First-principles data

InGa₅NP₄As in R3 | PBEsol | volume: 19.5 Å³ per atom
ordered In₀.₆₂₅Al₀.₃₇₅As in R3m, S-on-As substitution (site 3 of 8), 1 in 24 | r2SCAN+D3(BJ) (remark: doubtful: it includes the strain energy of another functional's geometry) | substitution energy: 0.46 eV
CaCuSn in Pnma, neutral Ca interstitial, 24-atom cell, from the pure elements | r²SCAN | formation energy: 2.57 eV
ZrTi₄Ir in C2/m, Hf-on-Ti substitution (13-fold site), 1 in 24 | HSE06 | density of states within about 0.4 eV of the Fermi level: 0.614 states/eV per atom
NaLiTa₂S₄ in P3̄m1 | r2SCAN+D3(BJ)-ATM | hole mass (harmonic mean over directions): 0.567 m_e
SrCaMg₅Ag in Pm | MS1 (remark: doubtful: it includes the strain energy of another functional's geometry) | formation energy: -0.09 eV per atom
Nb₅GaSn₂ (001) in C2/c, 11.5 Å film | PBEsol | density of states within about 0.2 eV of the Fermi level: 0.743 states/eV per atom
Y₃InS in Cmcm | PET-OMat-S (machine-learned potential) | lowest optical phonon at the zone centre (negative if imaginary): 67.22 cm⁻¹
BaMgS₂ (001) in Pmmn, 9.4 Å film | PBEsol | surface energy: 0.42 J/m²
IrPTe (001) in Pbca, 12.2 Å film | PBEsol | computed band gap: 0.53 eV
MnCo4Ni4 in I4/mmm | r²SCAN | formation energy: -0.04 eV per atom
SiSe₂ in P4̄m2, free-standing 2D crystal, 2 layers | LDA+SOC | electron effective mass: 0.22 electron masses
V5Co in Cmmm, neutral V vacancy (next to 4 Co and 4 V), 36-atom cell, Co-rich | r²SCAN | formation energy: 2.73 eV
YFeF₆ in C2/m | SCAN+rVV10 | computed band gap: 2.58 eV
CuAlBr₄ in C2 | LDA | computed band gap: 2.43 eV; vs experiment: CuAlBr4 (P-42c): optical gap 4.39 eV (powder, diffuse reflectance onset)
Mo₄Ni₃ in Cmmm, Fe-on-Mo substitution (15-fold site), 1 in 16 | PBEsol (remark: doubtful: the cells may be in different spin or electronic states, so their differences needn't come from the stated change) | density of states within about 0.4 eV of the Fermi level: 1.107 states/eV per atom
blue gold (AuIn₂), Ni-on-In substitution, 1 in 16 | r²SCAN | lattice constant a: 6.515 Å | mean distance from the doped site to its 4 nearest neighbours: 2.779 Å | change in volume per atom: -2.301 %
Ca2V2O7 in C2/m | MACE-MPA-0 (machine-learned potential) | volume: 15.5 Å³ per atom
NbMoSSe₃ in Pmm2 | LDA | density of states within about 0.4 eV of the Fermi level: 0.516 states/eV per atom
Cu₈Ge (100) in I4/mmm, 15.3 Å film | r²SCAN | mean distance to the nearest neighbour: 2.485 Å | distance between the film's outermost nuclei: 13.73 Å | shortest distance between two atoms: 2.414 Å
K6InTe4Cl in P63mc, I substituting for Te (4-fold site), 1 in 8 | LDA (remark: doubtful: it includes the strain energy of another functional's geometry) | substitution energy: -0.07 eV
NiSn2 in Fm-3m, neutral H interstitial, 24-atom cell, Sn-rich | r2SCAN+SOC | formation energy: 1.10 eV
Ti₂W₃C₂N₃ in P3m1, neutral vacant W site (site 2 of 3), 40-atom cell | BLYP | density of states within about 0.4 eV of the Fermi level: 0.409 states/eV per atom | largest spin moment on one atom: 0.003 μB
YPd₆Al in P4/mmm, neutral Y antisite on the Pd site (next to 8 Pd and 4 Y), 32-atom cell | HSE06 | density of states within about 0.4 eV of the Fermi level: 0.214 states/eV per atom
Ba2TaAs3, (100) film, about 13 Å thick (on the ordered crystal's own axes), with P for the outermost As | HSE06 | work function: 1.96 eV
Ti₄VPd₃ in P4/mmm | HSE06 | density of states within about 0.2 eV of the Fermi level: 0.829 states/eV per atom
Ca₂Rh₂SnSiN₂ in P2₁/m | HSE06 | volume: 17.4 Å³ per atom
AlOCl in Pca2₁ | HSE12s | computed smallest direct gap: 5.830 eV | hole mass (harmonic mean over directions): 1.677 m_e
Ba5GaSi2 in Fmmm, K substituting for Ba (13-fold site), 1 in 20 | r2SCAN+SOC (remark: doubtful: it includes the strain energy of another functional's geometry) | substitution energy: 0.89 eV
BaCuTe₂ in P4/nmm | r²SCAN | density of states within about 0.4 eV of the Fermi level: 0.299 states/eV per atom
HfZr₂TiSe₈ in P3m1, Cl-on-Se substitution (site 7 of 8), 1 in 32 | LDA (remark: doubtful: it includes the strain energy of another functional's geometry) | substitution energy: -0.88 eV
TiAl (010) in Pmma, 13.5 Å film | mBEEF | density of states within about 0.2 eV of the Fermi level: 0.973 states/eV per atom